First-principles data

Ca2AuP (space group Fm-3m, #225)
functional: PBEsol
K_0: 61 GPa

Ti3MoSi2 (space group Cmmm, #65)
functional: r2SCAN+SOC
density of states within about 0.2 eV of the Fermi energy: 0.801 states/eV per atom

low cristobalite (SiO2), -0.5% biaxial strain parallel to (001)
functional: HSE06
calculated lowest direct bandgap: 7.446 eV
experimental value: unstrained SiO2 (P42/mnm): optical gap = 8.75 eV (single crystal, 290 K, optical absorption threshold)

ZnO (space group F-43m, #216)
functional: rSCAN
volume: 11.8 A^3/atom
experimental value: ZnO (P63mc): volume = 11.90 Å³/atom (293 K, diffraction)

MgPtNiAl (space group F-43m, #216)
functional: r2SCAN
lattice constant a: 6.036 Å
crystal density: 9.214 g/cm^3
average distance from each atom to its closest neighbor: 2.614 Å

Ba3CdSn2O8 (space group Pm, #6)
functional: vdW-DF3-opt2
volume: 16.1 A^3/atom

PdAs2 (space group Pnnm, #58)
functional: PBEsol
room-temperature resistivity: 19.3 μΩ-cm

Ba2GaVO6 (space group Fm-3m, #225)
functional: LDA
volume: 11.9 A^3/atom

GaAl2N3 (space group I-4m2, #119)
functional: PET-OMat-S+D3(BJ) (machine-learned potential)
volume: 10.8 A^3/atom

SnSi5 (space group I-4m2, #119), +3% strain along [001], no Poisson relaxation
functional: GW (G0W0 from HSE06)
calculated energy gap: 0.91 eV

CdMg3SeTe3 (space group P3m1, #156)
functional: r2SCAN
volume: 32.2 A^3/atom

MgRh3B (space group P63/mmc, #194)
functional: HSE06
density of states within about 0.2 eV of the Fermi energy: 0.517 states/eV per atom

hexagonal LiIO3, +1.6% biaxial strain parallel to (0001)
functional: r2SCAN
lattice constant a: 5.564 Å
c-axis lattice parameter: 5.123 Å
crystal density: 4.397 g/cm^3
average distance from each atom to its closest neighbor: 1.866 Å
minimum first-shell distance around I: 1.813 Å
distance from iodine to the furthest atom in its first coordination sphere: 1.813 Å
experimental value: unstrained LiIO3 (P63): a = 5.478, c = 5.17 Å (diffraction); unstrained LiIO3 (point group 6, P63): density = 4.5 g/cm³

PtAu2 (space group C2/m, #12), +2.4% axial strain in the [100] direction
functional: rMS-RPBEl
density of states within about 0.2 eV of the Fermi energy: 0.503 states/eV per atom

AlSiCN (space group P3m1), -2.4% uniaxial strain along [11-20], other dimensions held
functional: PET-OMAD-S (machine-learned potential)
elastic strain energy: 8.258 meV/atom
σ_uniaxial (tensile > 0): -10.59 GPa

NaAgGa2S2Te2 (space group C2, #5)
functional: PBEsol
remark: doubtful
⟨ε_∞⟩: 7.853
n_∞ (orientational average): 2.802

Ru2Rh (space group R32, #155)
functional: rMS-RPBEl
calculated energy gap: 0.00 eV

beta-PbO2, +0.5% biaxial strain parallel to (110)
functional: r2SCAN
relative change in the (110) interplanar spacing: -0.205 %

BeO (space group I4/m)
functional: HSE06
calculated lowest direct bandgap: 8.421 eV
experimental value: BeO (P63mc): band gap = 10.6 eV

HfZrTiSe6 (space group P312, #149), P = 1 GPa
functional: rVV10
density of states within about 0.2 eV of the Fermi energy: 0.178 states/eV per atom

SrFI (space group P4/nmm, #129)
functional: LDA
volume: 24.5 A^3/atom

K2YO6I (space group Fm-3m, #225)
functional: r2SCAN+D3(BJ)-ATM
E_f: -1.98 eV/atom

alpha-SnSe, +0.8% axial strain in the [100] direction
functional: LDA
volume: 25.8 A^3/atom
experimental value: unstrained SnSe (Fm-3m): volume = 27.27 Å³/atom (diffraction)

HgF2 (space group Pnma), +3% uniaxial strain along [100]
functional: r2SCAN
remark: without LO-TO splitting
highest Γ-point phonon frequency: 388 1/cm